Computed values

* ScF3 (P63/mmc), no spin: r²SCAN+rVV10 formation energy -3.98 eV/atom; vs lab value: ScF3 (Pm-3m): formation enthalpy -1630 kJ/mol, or -4.22 eV/atom (298 K, thermochemical tables)
* Ba2Fe(CN)6 (P-3, #147), compare: mixture: RPBE against the same mixture energy in RPBE above the mixture of its competing phases 16 meV per atom
* V6RuSi (Pm-3, #200): r2SCAN net magnetic moment 0.00 μB/atom
* beryllium azide (I-42d, #122): r2SCAN formation energy 0.18 eV/atom
* LiOsWO6 (P321, #150), compare: mixture: RPBE against the same mixture energy in RPBE above the mixture of its competing phases 94 meV per atom
* RbLiCrO4 (P31c, #159): HSE06 calculated band gap 4.43 eV
* PtSe (P42/mmc): r²SCAN+rVV10 formation energy -0.33 eV/atom
* PH3Cl2 (R-3m, #166): r²SCAN+D4 calculated least direct gap 3.94 eV
* zirconium trisulfide (P2_1/m, #11): r²SCAN+rVV10 density 3.72 g/cm³, energy above competing phases -92 meV/atom, cohesive energy 5.24 eV/atom; vs lab value: density 3.82 g/cm³
* Cr2O3F (Pmn21): r²SCAN+U (remark: the magnetic order is undecided) net magnetic moment 0.83 μB/atom
* Mn6Ni16Si7 G-phase: r²SCAN+rVV10 (remark: the magnetic order is undecided) net magnetic moment 0.89 μB/atom
* MnWO4 (Cmcm), double counting: following, kelvin: 600: PBEsol+DMFT at 600 K, paramagnetic gap of the paramagnet by DMFT 3.5 eV, paramagnet's largest lasting local moment along one axis by DMFT 4.8 μB, largest instantaneous local moment along one axis by DMFT 4.84 μB
* WSiI2Cl5 (P2_1/m, #11): r²SCAN+U+rVV10 energy above competing phases 33 meV/atom
* Eu2HBr4 (R-3m, #166): r2SCAN largest atomic moment 6.94 μB, magnetisation 0.81 T, lead of parallel spins over the best other order 2 meV per magnetic atom
* alpha-quartz silica: G0W0@r²SCAN, before the exciton calculated band gap by G0W0, before the exciton 9.75 eV
* Sr8Fe2O7N2 (C2/m, #12): r²SCAN+rVV10 net magnetic moment 0.00 μB/atom